Computed values

Ni2GeSi [Pmc21] | DFT-PBEsol | average DOS within approximately ±0.2 eV of the Fermi level: 0.271 states/eV per atom
GaBNAs [P-6m2] | DFT-PBEsol (remark: doubtful: it includes the strain energy of another functional's geometry) | ΔEf: 0.1 eV/atom
Zr2CsP2 [I4/mmm] | PET-OMat-S (machine-learned potential) | c44: 6.58 GPa | ν_VRH: 0.341 | longitudinal wave velocity of the polycrystalline aggregate: 3.316 km s⁻¹ | polycrystalline transverse sound velocity: 1.627 km s⁻¹ | Debye temperature (elastic): 172.8 K
Zr2Ba2Se3Te3 [Amm2] | PET-OMat-S (machine-learned potential) (remark: without LO-TO splitting) | highest-frequency Γ mode without LO–TO splitting: 253 1/cm
Hf2PbSnO6 [Amm2], (010) plane strained biaxially by +2%, remaining dimensions unchanged | GLLB-SC | electron band mass: 0.41 m_e
Sn2CuCo [P-3m1] | DFT-PBEsol | volume: 17 Å³ per atom
gallium(II) sulfide (GaS), two-dimensional (2D) nanosheet, biaxial in-plane strain ε = +3.6% | PBE0 | ionization potential (IP): 7.0 eV
K2HCl [P4/mbm] | HSE06@PBE | computed lowest direct bandgap: 4.902 eV
Mn2ZnAl [P4/mmm], +1.5% shear strain between [110] and [001] | DFT-PBEsol | mean nearest-neighbour distance: 2.567 Å | shortest Mn–neighbor distance in the first coordination shell: 2.566 Å | largest Mn–ligand distance in the first coordination shell: 2.711 Å
W2Te3S, two-dimensional (2D) nanosheet, biaxial in-plane strain ε = -1.5% | DFT-PBEsol (remark: doubtful) | EA: 3.8 eV
ZrSnS4 [P-3m1] | rev-vdW-DF2 | hole conductivity effective mass (directional harmonic mean): 0.746 m_e
arsenic triselenide (As2Se3) [C2/m], +2% [001] uniaxial strain, lateral dimensions fixed | PBE+D3(BJ) | electron band mass: 0.22 m_e [experimental value: unstrained As2Se3 (phase not stated): electron mass 0.36 m_e]
MnMg7As4 [P-42m], at 2 GPa | DFT-PBE | unit-cell parameter a: 6.223 Å | length of lattice vector c: 6.808 Å | mass density: 3.305 g/cc | mean nearest-neighbour distance: 2.602 Å | shortest Mn–neighbor distance in the first coordination shell: 2.463 Å | largest Mn–ligand distance in the first coordination shell: 2.463 Å
Pt2GeSi [Pmn21], (010)-plane biaxial strain: -0.5% | PET-OMat-S (machine-learned potential) | volume: 16 Å³ per atom
NiFe [Fmmm] | MACE-MPA-0 (machine-learned potential) | E − E(Pmmn ordering): -18.46 meV/atom
manganese(II) iodide (MnI2), two-dimensional (2D) nanosheet, uniaxial ε = +2% along the shortest lattice translation | DFT-PBE (remark: doubtful) | hole conductivity effective mass (directional harmonic mean): 0.622 m_e
Li7TaO6 [R3] | DFT-PBE | computed lowest direct bandgap: 4.738 eV
bcc iron, at 8 GPa | DFT (r2SCAN) | net magnetic moment μ: 2.6 Bohr magnetons per atom [experimental value: Fe (bcc, Im-3m) at ambient pressure: saturation moment per atom 2.2 μB (0 K)]
Ga3Al3N5As [Cm], +2% biaxial strain in the (001) plane | PW91+SOC | average DOS within approximately ±0.4 eV of the Fermi level: 0.042 states/eV per atom
TaCo6GeSi [P-6] | DFT (LDA) | net magnetic moment μ: 0.2 Bohr magnetons per atom
cubic perovskite lead metastannate | HSE06@PBE | computed lowest direct bandgap: 4.143 eV [experimental value: PbSnO3 (Fd-3m): band gap 2.8 eV (powder, UV-vis diffuse reflectance)]
Al4As3Sb [Pmm2] | DFT-PBEsol (remark: without LO-TO splitting) | highest-frequency Γ mode without LO–TO splitting: 370 1/cm
InSb3Te6, two-dimensional (2D) nanosheet | PBEsol+D3(BJ) (remark: doubtful: it includes the strain energy of another functional's geometry) | ΔEf: 0.0 eV/atom
double perovskite OsCaBa2O6 | DFT-PBEsol | volume: 15 Å³ per atom [experimental value: volume 14.60 Å³/atom (diffraction)]